DFT results

ordered In0.5Ga0.5N (#31) / GFN1-xTB (tight binding) / volume per atom: 14.9 Å3/atom
B4NPAs2 (#25), under 3 GPa / GFN1-xTB (tight binding) / volume per atom: 13.3 Å3/atom
SiGe (R3m), -3% biaxial strain in the (11-20) plane / DFT (PBEsol) / volume per atom: 20.4 Å3/atom
ordered Sc0.6Ga0.4N (#139) / DFT (PBE) / volume per atom: 10.9 Å3/atom
HgSiN2 (#122), under 2.5 GPa / PET-OMat-S (machine-learned potential) / volume per atom: 12.4 Å3/atom
ordered In0.5Al0.5N (#160), under 8 GPa / DFT (PBE) / volume per atom: 12.8 Å3/atom
RbN2 (#139), -0.75% (100) biaxial strain / PET-OMat-S (machine-learned potential) / volume per atom: 22.9 Å3/atom
TiMoRuCo (#47) / DFT (PBE) / volume per atom: 14.0 Å3/atom
TiO2 (Fd-3m), -1.2% biaxial strain in the (001) plane / GFN1-xTB (tight binding) / volume per atom: 21.0 Å3/atom; vs experimental value: unstrained TiO2 (P42/mnm): volume = 10.38 Å³/atom (diffraction)
cubic perovskite LaAlO3, +3% [001] uniaxial strain / PET-OMat-S (machine-learned potential) / volume per atom: 11.2 Å3/atom; vs experimental value: unstrained LaAlO3 (Pm-3m): volume = 11.11 Å³/atom (diffraction)
ordered W0.25Mo0.75SSe (#156), -2.4% (0001) biaxial strain / PET-OMat-S+D3(BJ) (machine-learned potential) / volume per atom: 18.0 Å3/atom
Nb3MoCo12 (#123), +2% (001) biaxial strain / DFT (PBE) / volume per atom: 12.1 Å3/atom
In3PAsBi (#6), +1.6% (001) biaxial strain / SevenNet-0 (machine-learned potential) / volume per atom: 32.3 Å3/atom
bcc Au / PET-MAD-S 1.6 (machine-learned potential) / volume per atom: 17.8 Å3/atom; vs experimental value: Au (Fm-3m): volume = 16.96 Å³/atom (diffraction)
Li2CdPb (#187) / DFT (r2SCAN) / volume per atom: 21.9 Å3/atom; vs experimental value: Li2CdPb (F-43m): volume = 19.97 Å³/atom (diffraction)
bcc Ba / PET-OMAD-S (machine-learned potential) / volume per atom: 58.3 Å3/atom; vs experimental value: volume = 63.44 Å³/atom (300 K, diffraction)
cubic CeO2, +0.5% (001) biaxial strain / DFT (PBEsol) / volume per atom: 13.2 Å3/atom; vs experimental value: unstrained CeO2 (Fm-3m): volume = 13.20 Å³/atom (diffraction)
bromargyrite (AgBr), relaxed from the rocksalt structure / r²SCAN+D3(BJ)+SOC / volume per atom: 23.6 Å3/atom; vs experimental value: volume = 24.07 Å³/atom (diffraction)
ordered Ta1.5Nb1.5C2N (#6) / DFT (PBE) / volume per atom: 12.0 Å3/atom
TiTa2W3 (#10), +2.4% (100) biaxial strain / optB88-vdW / volume per atom: 17.2 Å3/atom
C49 TiSi2 (Cmcm), +1.5% biaxial strain in the (001) plane / DFT (PBEsol) / volume per atom: 14.2 Å3/atom; vs experimental value: unstrained TiSi2 (Fddd): volume = 14.14 Å³/atom (diffraction)
Mo5CrN6 (#12), -2% (001) biaxial strain / SevenNet-0 (machine-learned potential) / volume per atom: 9.7 Å3/atom
LiScCo4Se8 (#216) / DFT (PBEsol) / volume per atom: 18.9 Å3/atom
MnNbP2 (P-3m1) / MACE-MPA-0 (machine-learned potential) / volume per atom: 14.2 Å3/atom
W3Ag2 (Fmmm), +1.2% biaxial strain in the (100) plane / EAM (force field) / volume per atom: 17.0 Å3/atom
ordered LiBr0.75Cl0.25 (#221) / DFT (PBE) / volume per atom: 20.0 Å3/atom
rocksalt HfN (#225) / CHGNet 0.3.0 (machine-learned potential) / volume per atom: 11.6 Å3/atom; vs experimental value: volume = 11.53 Å³/atom (diffraction)
RbNbF3 (#221) / CHGNet 0.3.0 (machine-learned potential) / volume per atom: 17.5 Å3/atom
GeSiCSn (#25) / DFT (PBEsol) / volume per atom: 18.0 Å3/atom
MnP-type NiSi (Pnma), -0.5% uniaxial strain along [010] / DFT (PBE) / volume per atom: 12.2 Å3/atom; vs experimental value: unstrained NiSi (Pnma): volume = 12.09 Å³/atom (diffraction)
ordered In0.5Ga1.5O3 (#8), +2.4% [001] uniaxial strain / GFN1-xTB (tight binding) / volume per atom: 12.0 Å3/atom
Cd2Cr4O9F2 (C2/m) / PBE+U / volume per atom: 12.1 Å3/atom